Computed values

When hafnium zirconium selenide (HfZr2Se2) (space group No. 139) is calculated with r2SCAN+rVV10, the compression modulus is 71 GPa.
When Ba3Nb2O7 (space group I4/mmm) is calculated with r2SCAN, the compression modulus is 142 GPa.
When strontium lead oxide (Sr4PbO6) (space group No. 167) is calculated with r2SCAN, the compression modulus is 89 GPa.
When Li2Al2TiSi3O12 (space group No. 4) is calculated with r2SCAN, the compression modulus is 53 GPa.
We ran r2SCAN on yttrium silver tin telluride (YAg2SnTe4) (space group No. 166) and found that its compression modulus is 51 GPa.
When B2 AuZn (space group No. 221) is calculated with r2SCAN, the compression modulus is 137 GPa. When it is measured, the bulk modulus is 138.4 GPa (single crystal, from measured elastic constants).
We ran r2SCAN on HfRe intermetallic (space group No. 221) and found that its compression modulus is 218 GPa.
When magnesium titanium vanadium oxide (MgTiVO4) (space group No. 91) is calculated with r2SCAN+U, the compression modulus is 166 GPa.
We ran r2SCAN+rVV10 on Ta2Te3 (space group P63/mmc) and found that its compression modulus is 49 GPa.
When LiPr2Ni2 (space group P4/mbm) is calculated with r2SCAN, the compression modulus is 53 GPa.
We ran r2SCAN+rVV10 on silver bismuth telluride (AgBi2Te4) (space group No. 164) and found that its compression modulus is 31 GPa.
When CuZnPS4 (space group No. 82) is calculated with r2SCAN, the compression modulus is 51 GPa.
When scandium hafnium selenide (Sc6HfSe8) (space group No. 212) is calculated with r2SCAN, the compression modulus is 82 GPa.
We ran r2SCAN on MnIn2Ga8HfF36 (space group C2) and found that its compression modulus is 27 GPa.
We ran r2SCAN on ilmenite-type ZnTiO3 (space group R-3) and found that its compression modulus is 194 GPa.
We ran r2SCAN+rVV10 on SiPSe (space group No. 52) and found that its compression modulus is 29 GPa.
We ran r2SCAN+U on Y7GeVW7O32 (space group P1) and found that its compression modulus is 153 GPa.
We ran r2SCAN+rVV10 on Al2SbTe (space group No. 164) and found that its compression modulus is 32 GPa.
When copper scandium aluminum oxide (Cu3Sc2AlO6) (space group No. 193) is calculated with r2SCAN, the compression modulus is 160 GPa.
We ran r2SCAN on HfZrNi6 intermetallic (space group No. 187) and found that its compression modulus is 195 GPa.
We ran r2SCAN on hafnium niobium nitride (HfNb3N6) (space group No. 11) and found that its compression modulus is 308 GPa.
When lutetium gold oxide (LuAu3O6) (space group No. 12) is calculated with r2SCAN, the compression modulus is 108 GPa.
We ran r2SCAN on L12 NiPt3 (space group Pm-3m) and found that its compression modulus is 254 GPa.
When W3C2 (space group P31m) is calculated with r2SCAN, the compression modulus is 356 GPa.